Calculated properties

Formula, Space group, Case, observed, Functional, Remark, Theoretical smallest valence-to-conduction band separation at the same k-point [eV]
orthorhombic strontium hafnate, Pnma, -, "SrHfO3 (Pnma): band gap 6.1 eV (film, spectroscopic ellipsometry)", AM05, -, 4.19
monoclinic dicopper tin trisulfide, -, on the r2SCAN structure, -, HSE06 with spin-orbit coupling, -, 0.57
LiBaB9O15, R-3c, on the r2SCAN structure, -, an optimally tuned hybrid with spin-orbit coupling, -, 9.62
BaMn2As2 (barium manganese arsenide), I4/mmm, on the r2SCAN structure, -, G₀W₀@HSE06, -, 1.35
O18 Pb2 Se5 V3, Pnma, on the r2SCAN+U structure, -, CAM-B3LYP, -, 7.28
chalcopyrite cadmium germanium arsenide, -, on the r2SCAN+rVV10 structure, band gap 0.53 eV (0 K), QSGW, -, 0.66
rutile germania, P4_2/mnm, -, "band gap 4.68 eV (rutile, 10 K, optical absorption)", GGA-PBEsol, -, 1.57
MnBr2 (manganese bromide), P-3m1, -, "MnBr2 (P-3m1): band gap 5.1 eV (film, 2 layers, 1.7 K, scanning tunnelling spectroscopy)", vdW-DF2, -, 1.91
beta-gallium nitride, -, -, "band gap 3.23 eV (zincblende, direct, modulated photoreflectance)", revPBE, -, 1.46
Cs1 Cu2 I3, Cmcm, -, -, r²SCAN, -, 2.29
Ce1 Cl1 Mo1 O4, Pc, -, -, HSE06+D3, D3 may have made this false, 2.75
HoNiSb, F-43m, on the r2SCAN structure, -, CAM-B3LYP, 4f levels left out, 3.59
B3 beryllium sulfide, -, -, -, GGA-PBEsol, -, 5.52
GaP (gallium phosphide), -, -, "smallest direct gap 2.78 eV (zincblende, 300 K)", PBE0, -, 3.39
B1 Bi3 O9 Te1, P6_3, on the r2SCAN structure, -, B3LYP, -, 4.56
CsBi4Te6 (cesium bismuth telluride), C2/m, on the r2SCAN+rVV10 structure, band gap 0.1 eV (approximate value), G₀W₀@HSE06, -, 0.83